{"formula": "AlB₅P₆", "sg": "P-62m, No. 189", "case": "at 6 GPa", "xc": "GFN1-xTB (tight binding)", "density of states within about 0.4 eV of the Fermi level [states/eV per atom]": 0.095}
{"formula": "FeSb3", "sg": "Im-3", "xc": "optB86b-vdW", "density of states within about 0.4 eV of the Fermi level [states/eV per atom]": 0.754, "spin polarisation near the Fermi level [%]": -58.31, "largest spin moment on one atom [μB]": 0.897}
{"formula": "ReMoS4", "sg": "P-3m1", "case": "on the lattice of TaMoS4", "xc": "PBE+D3(BJ)", "density of states within about 0.4 eV of the Fermi level [states/eV per atom]": 0.496}
{"formula": "ζ-CrZn₁₃", "xc": "LDA", "density of states within about 0.4 eV of the Fermi level [states/eV per atom]": 0.327}
{"formula": "FeCo2Pt", "sg": "Cm", "case": "-1.5% uniaxial strain along [001]", "xc": "PBE", "density of states within about 0.4 eV of the Fermi level [states/eV per atom]": 1.099, "spin polarisation near the Fermi level [%]": -56.05, "largest spin moment on one atom [μB]": 2.799, "energy relative to the unstrained cell [meV/atom]": 2.802, "uniaxial stress, positive in tension [GPa]": -4.575}
{"formula": "ZrPt₆Si₆", "sg": "P6/mmm, No. 191", "xc": "r²SCAN", "density of states within about 0.4 eV of the Fermi level [states/eV per atom]": 0.457}
{"formula": "InBN2", "sg": "Cm", "xc": "LDA", "density of states within about 0.4 eV of the Fermi level [states/eV per atom]": 0.231}
{"formula": "Hf₃Ni₂Si₃", "sg": "Cmcm, No. 63", "case": "+1% biaxial strain in the (001) plane", "xc": "r²SCAN", "density of states within about 0.4 eV of the Fermi level [states/eV per atom]": 0.438}
{"formula": "TaWC2", "sg": "Fd-3m", "xc": "PBE", "remark": "doubtful", "density of states within about 0.4 eV of the Fermi level [states/eV per atom]": 0.403}
{"formula": "HfFe6Ge6-type LuMn₆Sn₆", "case": "+2% biaxial strain in the (0001) plane, other dimensions held", "measured": "unstrained LuMn6Sn6 (P6/mmm): ordered moment = 2.14 μB (for Mn, 2 K, neutron diffraction)", "xc": "PBE", "density of states within about 0.4 eV of the Fermi level [states/eV per atom]": 0.610, "spin polarisation near the Fermi level [%]": -17.88, "largest spin moment on one atom [μB]": 2.314, "energy relative to the unstrained cell [meV/atom]": 11.48, "mean in-plane stress, positive in tension [GPa]": 5.057}
{"formula": "Pt₄S₃Se₄Te", "sg": "Cm, No. 8", "xc": "r2SCAN+D3(BJ)", "density of states within about 0.4 eV of the Fermi level [states/eV per atom]": 0.283}
{"formula": "Co₂Ni₃Si₁₀", "sg": "R-3m, No. 166", "case": "+1.5% uniaxial strain along [0001]", "xc": "PBE", "density of states within about 0.4 eV of the Fermi level [states/eV per atom]": 0.189}